Simulation summary

Formula & Space group & System & Method & Result & measured \\
\hline
CdZr3C2 & P63/mmc & - & MS-PBEl & DOS within ~0.4 eV of E$_F$ 0.469 states/eV per atom & - \\
K$_3$Zn$_2$F$_7$ & I4/mmm & - & DFT-r2SCAN & median optical excitation energy 15.91 eV & - \\
ordered In$_{0.6}$Ga$_{0.4}$Sb & I$\bar{4}$m2 & - & DFT-HSE06 & computed band-gap energy 0.3 eV & - \\
K$_2$MgH$_4$ & I4/mmm & - & DFT (LDA) & mean atomic volume 14 Å³/atom & volume = 15.82 Å³/atom (diffraction) \\
RuAgF$_6$ & P$\bar{3}$1c & at 20 GPa & DFT-HSE06 & computed band-gap energy 1.6 eV & - \\
Zr4Ni4LiAg & P4/mnc & - & PET-OMat-S (machine-learned potential) & K$_0$ 114 GPa & - \\
NbS$_2$ & P$\bar{6}$m2 & at 4 GPa & PBEsol+DMFT & maximum long-time d-shell magnetic moment in the paramagnetic phase 0.218 μB; max. d-shell μ$_{inst}$ 1.689 μB; mass enhancement m*/m 1.132 & - \\
ordered PbSnSe$_{0.5}$S$_{1.5}$ & Cmmm & - & HISS & computed band-gap energy 0.0 eV & - \\